AsGaSe₂Te [R3m, #160]; r2SCAN+rVV10 (remark: doubtful: it includes the strain energy of another functional's geometry); E_f -0.18 eV atom⁻¹
Mg2Zn3O5 [R-3m], +2% uniaxial strain along [11-20], other dimensions held; LDA; computed Eg 1.64 eV; vs lab value: Zn0.6Mg0.4O (alloy, wurtzite, P63mc): optical gap = 4.35 eV (film, 298 K, approximate, excitonic absorption edge, barrier layers, optical transmittance)
Fe₄LiNa₃Se₈ [P1, #1]; PBE; net spin moment 0.00 μ_B/atom
AlB2-type B₂Zr; r2SCAN; lowest optical-branch frequency at the BZ center (negative for an imaginary mode) 453.9 cm-1
S₉SeSn₄V [P3m1, #156], +1.2% biaxial strain in the (0001) plane; PBE+D3(BJ); net spin moment 0.07 μ_B/atom
3C-CSi, +3% biaxial strain in the (001) plane; GW (G0W0 from PBE); computed Eg 1.62 eV; vs lab value: unstrained CSi (3C, F-43m): band gap = 2.2 eV (298 K)
NbS₄W, isolated sheet; PBE; electronic density of states near the Fermi level (within about 0.2 eV) 0.452 states/eV per atom
Cd₄GeS₃Te₂ [I4mm, #107], on the lattice of Cd4SnS3Te2; LDA; mean NN distance 2.618 Å; mean distance between the germanium site and the 5 closest atoms 2.747 Å
CoTiAl2 [R3m]; PET-OMat-S (machine-learned potential); E_f -0.14 eV atom⁻¹
In3As2Sb [I-4m2]; revTPSS (remark: doubtful: it includes the strain energy of another functional's geometry); E_f -0.11 eV atom⁻¹
C₂NbSi [P4̄m2, #115]; PET-OMat-S (machine-learned potential); elastic constant C44 30.95 GPa; νH 0.390; vL (polycrystal) 7.091 km s⁻¹; polycrystalline transverse sound velocity 3.007 km s⁻¹; θD from elastic constants 436.4 K
cubic CNb; PBE; bulk modulus 303 GPa; vs lab value: bulk modulus = 307 GPa (initial value from lattice parameter compression, shock-based marker pressure scale, high-pressure X-ray diffraction)
MgZnSnO4 [Imma], at 3 GPa; HSE06@PBE; computed direct band gap 3.429 eV
Ta2NbVO10 [Pm], -0.75% uniaxial strain along [001]; PBE; mean atomic volume 13.7 Å3/atom
Mn₂O₃ [Ia3̄, #206], +0.75% uniaxial strain along [001]; PBEsol; largest on-site spin moment 3.281 μ_B; E_strained − E_unstrained 0.350 meV/atom; uniaxial stress (tension positive) 1.558 GPa; vs lab value: unstrained Mn2O3 (Pbca): ordered moment = 4.2 μB (for Mn, 2 K, neutron powder diffraction)
SnGeSi14 [P-42m], -1.6% biaxial strain in the (001) plane; PBE; mean atomic volume 21.0 Å3/atom
AgGa₂NaS₄ [C2/m, #12], at 1 GPa; PBEsol; mean atomic volume 17.6 Å3/atom
BaFe₂O₆Zr [R3, #146]; rigid-ion Morse (force field); VRH shear modulus G 69.12 GPa; polycrystalline Young's modulus (Hill) 179.3 GPa; elastic constant C11 286.0 GPa; elastic constant C12 124.0 GPa; elastic constant C13 78.69 GPa; elastic constant C33 214.7 GPa
Nb2SSe2Te [P3m1]; rev-vdW-DF2; electronic density of states near the Fermi level (within about 0.2 eV) 1.055 states/eV per atom
Mo₂ReS₈Ta [P2/m, #10]; LDA (VWN); electronic density of states near the Fermi level (within about 0.4 eV) 0.583 states/eV per atom
Al₂SSe [P3̄m1, #164], P3m1 order with 0% unlike pairs; PET-MAD-S 1.6+D3(BJ) (machine-learned potential); mean atomic volume 23.2 Å3/atom
AsBaNi₂Sb [I4mm, #107], +1.5% uniaxial strain along [001]; PBEsol; unit-cell edge length a 4.249 Å; c-axis lattice parameter 11.66 Å; mass per unit volume 7.121 g/cm³; mean NN distance 2.594 Å; minimum first-shell distance around Ni 2.342 Å; longest Ni–X distance (X = first-shell neighbor) 2.498 Å
Os2CdZn4Ga [R-3m]; PBE; E_f 0.33 eV atom⁻¹
Ba2TlReO6 [Fm-3m]; PBE; mean atomic volume 17.7 Å3/atom